Simulation summary

* Ti5In (P-62m), -0.5% biaxial strain in the (0001) plane: HSE06 hybrid DFT electronic DOS in a window of about ±0.2 eV centered on the Fermi energy 0.557 states/eV per atom, energy relative to the unstrained structure 0.745 meV atom⁻¹, mean biaxial stress (tension positive) -1.345 GPa
* PdTi3 (I4/mmm): TPSS (remark: doubtful: the average over energy may be far from the value at the Fermi level itself, and can even change the other way) electronic DOS in a window of about ±0.2 eV centered on the Fermi energy 1.557 states/eV per atom
* palladium silicide (Immm), on the lattice of Cu2Si: GGA-PBEsol electronic DOS in a window of about ±0.2 eV centered on the Fermi energy 0.411 states/eV per atom, mean carrier speed at the Fermi energy 7.804 10⁵ m/s, direction-averaged Drude plasma frequency 7.964 eV, (ρλ)_avg over directions 6.797 10⁻¹⁶ Ω m² [measured: unstrained Pd2Si (P-62m): plasma energy 2.8 eV (Drude fit to optical constants)]
* PbHgAu2Te4 (I-42m): HSE06 hybrid DFT electronic DOS in a window of about ±0.2 eV centered on the Fermi energy 0.193 states/eV per atom
* AgPdZr4 (Cmmm), on the lattice of Zr4PdCu: AM05 electronic DOS in a window of about ±0.2 eV centered on the Fermi energy 0.575 states/eV per atom
* zirconium nitride (R3m): r2SCAN-L electronic DOS in a window of about ±0.2 eV centered on the Fermi energy 0.114 states/eV per atom
* ZnGa2Ni3 (P-3m1): r2SCAN meta-GGA electronic DOS in a window of about ±0.2 eV centered on the Fermi energy 0.483 states/eV per atom, direction-averaged Drude plasma frequency 6.995 eV, intraband plasma frequency ωp (E ∥ ab) 7.050 eV, Drude plasma frequency for light polarized along c 6.885 eV, (ρλ)_avg over directions 7.049 10⁻¹⁶ Ω m², (ρλ)_ab 6.945 10⁻¹⁶ Ω m²
* Cu3GeN (Pm-3m): DFT-LDA electronic DOS in a window of about ±0.2 eV centered on the Fermi energy 0.448 states/eV per atom
* ordered Hf0.75Ti0.25Ir (Imm2), -1.5% biaxial strain in the (100) plane: mBEEF electronic DOS in a window of about ±0.2 eV centered on the Fermi energy 0.632 states/eV per atom, energy relative to the unstrained structure 10.57 meV atom⁻¹, mean biaxial stress (tension positive) -6.793 GPa
* In4NP3 (R3m), +1% biaxial strain in the (0001) plane: r2SCAN meta-GGA (remark: doubtful: the average over energy may be far from the value at the Fermi level itself, and can even change the other way) electronic DOS in a window of about ±0.2 eV centered on the Fermi energy 0.043 states/eV per atom
* Al2Ta3Si4 (C2), on the lattice of Mo3Al2Si4: vdW-DF3-opt1 electronic DOS in a window of about ±0.2 eV centered on the Fermi energy 0.174 states/eV per atom
* RhIr3 (Pm-3m): LDA+SOC electronic DOS in a window of about ±0.2 eV centered on the Fermi energy 1.026 states/eV per atom